DFT results

| crystal | symmetry | system | theory | remark | result | measured |
|---|---|---|---|---|---|---|
| BeHg3S4 | P-43m | - | DFT-PBEsol | - | lowest zone-center optical phonon frequency (negative if imaginary) 25.77 1/cm; optical birefringence (extraordinary minus ordinary) 0.000 | - |
| In6TeSe2S3 | P3m1 | - | SCAN+rVV10 | - | calculated minimum direct band gap 0.239 eV | - |
| Ti8Ir | I4/mmm | P = 8 GPa | DFT-r2SCAN | - | (V − V0)/V0 -5.312 % | - |
| EuC2 | C2/c | - | DFT-r2SCAN | - | magnetic moment per atom 2.30 μB/atom | EuC2 (I4/mmm): saturation moment per atom = 2.333 μB (magnetization) |
| Cu2SiTe3 | Cm | Imm2 ordered phase | DFT-r2SCAN | - | atomic volume 26.0 Å^3/atom | - |
| Pb4CdSe2Te3 | I4mm | - | LC-ωPBE+SOC | - | calculated E_gap 2.84 eV | - |
| Pd2CuAl | P4/mmm | on the lattice of Pd2CuIn | DFT-HSE06 | - | calculated E_gap 0.00 eV | - |
| C18H10Cl2O2S2 | P-1 | P = 1 GPa | GW (G0W0 from HSE06) | - | calculated E_gap 3.15 eV | C18H10Cl2O2S2 (P-1) at ambient pressure: optical gap = 2.08 eV (295 K, optical spectroscopy) |
| CaNbVO6 | P-1 | P-1 order with 67% unlike pairs | DFT-PBEsol | doubtful | effective mass of electrons 1.88 m_0 | - |
| W2MoCo3 | Pmm2 | - | DFT-r2SCAN | - | DOS within ~0.2 eV of EF 1.081 states/eV per atom | - |
| C6H8Cl2N2Ni | P2/c | P = 6 GPa | r2SCAN+rVV10 | without LO-TO splitting | maximum zone-center phonon frequency (no LO-TO splitting) 3281 1/cm | - |
| Mg3Cd2HgTe6 | Cm | -3% strain applied along the [100] axis | DFT-PBEsol | - | harmonic mean of the directional hole effective masses 0.252 m_0; strain energy Es 3.383 meV atom⁻¹; uniaxial stress (tension positive) -1.013 GPa | - |
| SnPt3Te8 | P2/m | biaxially strained by -3% in the (010) plane | DFT-r2SCAN | - | DOS within ~0.4 eV of EF 0.324 states/eV per atom; strain energy Es 13.88 meV atom⁻¹; mean in-plane stress σ∥ (positive = tensile) -2.807 GPa | - |
| YHg2Ga2 | I4/mmm | - | DFT-PBEsol | - | formation enthalpy -0.32 eV per atom | - |
| Cs5AuAsP | R-3m | ordered, space group R-3m, 100% unlike pairs | DFT-HSE06 | - | formation enthalpy -0.38 eV per atom | - |
| Fe2NiSn | P4/mmm | - | DFT-HSE06 | - | DOS within ~0.2 eV of EF 0.330 states/eV per atom; spin polarisation near the Fermi level -30.42 %; Voigt–Reuss–Hill shear modulus 62.58 GPa; polycrystalline Young's modulus (Hill) 162.0 GPa; C11 192.8 GPa; C12 144.8 GPa | - |
| PoBiBr | P3m1 | - | r2SCAN+rVV10 | - | calculated minimum direct band gap 0.935 eV | - |
| oxammite (C2H10N2O5) | - | biaxially strained by +0.8% in the (100) plane | RS-DDH | - | calculated minimum direct band gap 7.534 eV | - |
| Sc2VAsO8 | I-4 | +1% strain applied along the [001] axis | DFT-r2SCAN | - | strain energy Es 0.498 meV atom⁻¹; uniaxial stress (tension positive) 1.846 GPa | - |
| MgCd4Zn3Se8 | P3m1 | - | GW (G0W0 from PBE) | - | calculated minimum direct band gap 1.504 eV | - |
| CoRhCl6 | R-3 | - | DFT-HSE06 | - | magnetic moment per atom 0.50 μB/atom | - |
| A-lanthanum oxide | - | - | WC | doubtful | effective mass of electrons 1.34 m_0 | - |
| MgTiAg4 | Cmmm | +0.75% strain applied along the [100] axis | DFT-HSE06 | - | DOS within ~0.2 eV of EF 0.336 states/eV per atom; strain energy Es 0.513 meV atom⁻¹; uniaxial stress (tension positive) 1.224 GPa | - |
| Mg2Ga2S5 | P-3m1 | biaxially strained by -2% in the (0001) plane | HSE06+D3 | - | calculated E_gap 2.67 eV | - |